Computed values

When a 2D slab of zinc indium telluride is calculated with PBEsol (remark: doubtful), the E<sub>vac</sub> − E<sub>F</sub> is 5.77 eV. We ran PBEsol on YScInN<sub>3</sub> in Imm2 and found that its m<sub>e</sub>* is 0.38 m_e. We ran PBEsol on LaYO3 in P-3m1 (+0.5% biaxial strain in the (10-10) plane) and found that its min. optical phonon freq. at Γ (imag. as negative) is 70.17 1/cm. When Fe<sub>3</sub>AlH in Pm-3m (no spin) is calculated with revPBE (remark: doubtful: it includes the strain energy of another functional's geometry), the energy relative to the ferromagnetically initialized state is 358.5 meV per Fe atom. Experiment gives Cd0.75Hg0.25Te (alloy, F-43m) an optical gap of 1.03 eV (film, electrodeposited, annealed at 300 C, optical absorption). We ran PBE+D3 on Cd<sub>3</sub>HgTe<sub>4</sub> in Pm (+3% uniaxial strain along [010]) (remark: doubtful: the gap is so narrow that the bands may be crossed or inverted) and found that its computed minimum vertical band gap is 0.124 eV. We ran LDA on AlSc6InN8 in C2/m and found that its harmonic average of the effective mass of holes over crystal directions is 0.345 m_e. When Fe2OS in R-3m (on the lattice of Co2OS) is calculated with PBEsol, the magnetization M is 0.00 Bohr magnetons per atom. When Mn9Pd2Pb in Imm2 is calculated with PBE, the maximum local spin moment is 3.430 μB. We ran LDA on MnNbAs<sub>2</sub> in P-3m1 (+2% biaxial strain in the (0001) plane) and found that its magnetization M is 0.55 Bohr magnetons per atom. We ran r2SCAN on WSiC<sub>2</sub> in Pmn2<sub>1</sub> and found that its density of electronic states g(E) within roughly 0.2 eV on either side of the Fermi level is 0.439 states/eV per atom. We ran PBEsol on Ga<sub>3</sub>AlN<sub>2</sub>As<sub>2</sub> in Cmm2 (+2% biaxial strain in the (001) plane) and found that its distance from nitrogen to the furthest atom in its first coordination sphere is 2.088 Å and its ε<sub>zz</sub> (z normal to the (001) plane) is -2.357 %. Experiment gives In0.75Ga0.25P (P63mc) a band gap of 1.6 eV (nanostructure, 10 K, photoluminescence assigned to band-to-band emission). When In3GaP4 in P-4m2 (+1.6% biaxial strain in the (001) plane) is calculated with GW (G0W0 from PBE), the computed minimum vertical band gap is 0.910 eV. When ZrSiC2 in P63mc is calculated with PBE, the computed minimum vertical band gap is 0.942 eV. When PtCoNi<sub>2</sub>B<sub>2</sub> in Fmm2 is calculated with r2SCAN, the density of electronic states g(E) within roughly 0.2 eV on either side of the Fermi level is 0.553 states/eV per atom, the spin polarization near the Fermi level is -10.56 % and the maximum local spin moment is 1.390 μB. We ran PET-MAD-S 1.6 (machine-learned potential) on YPdCd in F-43m and found that its incompressibility is 66 GPa. When FeB-type titanium monosilicide (-3.6% uniaxial strain along [010], other dimensions held) is calculated with LDA, the density of electronic states g(E) within roughly 0.2 eV on either side of the Fermi level is 0.342 states/eV per atom.